Calculated properties

CrHf5 [Cmmm]
functional: SevenNet-0 (machine-learned potential)
remark: doubtful: it relaxed to a cell whose proportions differ from the given one's by over 8%
mean atomic volume: 20.5 Å3/atom

carbon dioxide-III
functional: r²SCAN+D3(BJ)
mean atomic volume: 13.6 Å3/atom
experiment: CO2 (Pa-3): volume 14.82 Å³/atom (150 K, diffraction)

Mn5Ni [P-62m]
functional: r²SCAN
mean atomic volume: 10.3 Å3/atom

Ti2Ag5 [I4/mmm], -1.5% uniaxial strain along [100]
functional: EAM (force field)
mean atomic volume: 17.4 Å3/atom

SnV2 [I4/mmm]
functional: r²SCAN
mean atomic volume: 15.7 Å3/atom

Ge3SSn3Te5 [Cm]
functional: GGA-PBEsol
mean atomic volume: 27.5 Å3/atom

Al3Cd7 [C2/m]
functional: PET-MAD-S 1.6 (machine-learned potential)
mean atomic volume: 20.1 Å3/atom

CuV11 [Immm]
functional: GGA-PBEsol
mean atomic volume: 12.8 Å3/atom

BaCuAg2In [I4mm], -1.5% uniaxial strain along [001]
functional: r²SCAN
mean atomic volume: 24.3 Å3/atom

As2Cu2U [P-3m1]
functional: MS-B86bl
mean atomic volume: 18.2 Å3/atom

BTaW [P4/mbm]
functional: HSE
mean atomic volume: 12.9 Å3/atom

Ga8RuU2 [P4/mmm], +1.6% [001] uniaxial strain
functional: r²SCAN
remark: not the ground state; doubtful
mean atomic volume: 18.8 Å3/atom
experiment: unstrained Ga8RuU2 (P4/mmm): volume 18.53 Å³/atom (diffraction)

Ca2CsRbSb2 [P4mm]
functional: HSE
mean atomic volume: 42.7 Å3/atom

carbon disulphide [Pbcn], under 2 GPa pressure
functional: DFT-LDA
mean atomic volume: 19.4 Å3/atom

Cu2B2S3Se [C2], C2 order with 42% unlike pairs
functional: HSE
mean atomic volume: 14.8 Å3/atom

CMo2N3Nb2 [P3m1]
functional: PET-OMAD-S (machine-learned potential)
mean atomic volume: 10.4 Å3/atom

C5H9NO3S [P1]
functional: PET-OMat-S+D3(BJ) (machine-learned potential)
mean atomic volume: 9.0 Å3/atom
experiment: volume 9.70 Å³/atom (298 K, diffraction)

krypton [P63/mmc], -1% [1-100] uniaxial strain
functional: r²SCAN+D3(BJ)
mean atomic volume: 46.1 Å3/atom

FN2Rb2 [C2/m]
functional: PET-MAD-S 1.6 (machine-learned potential)
mean atomic volume: 21.5 Å3/atom

Fe13Ga3 [Amm2], under 5 GPa pressure
functional: GGA-PBEsol
mean atomic volume: 11.1 Å3/atom

L12 Pd3Sn [Pm-3m], -3% (111) biaxial strain
functional: DFT-LDA
mean atomic volume: 14.8 Å3/atom
experiment: unstrained Pd3Sn (Pm-3m): volume 15.71 Å³/atom (diffraction)

Cd2Se7Sn6Te [I4/mmm]
functional: GGA-PBEsol
mean atomic volume: 25.9 Å3/atom

Bi2P6Sn3 [R3m]
functional: GGA-PBEsol
mean atomic volume: 21.9 Å3/atom

Rh2Co2PtAl5 [C2/m]
functional: PET-OMat-S (machine-learned potential)
mean atomic volume: 13.1 Å3/atom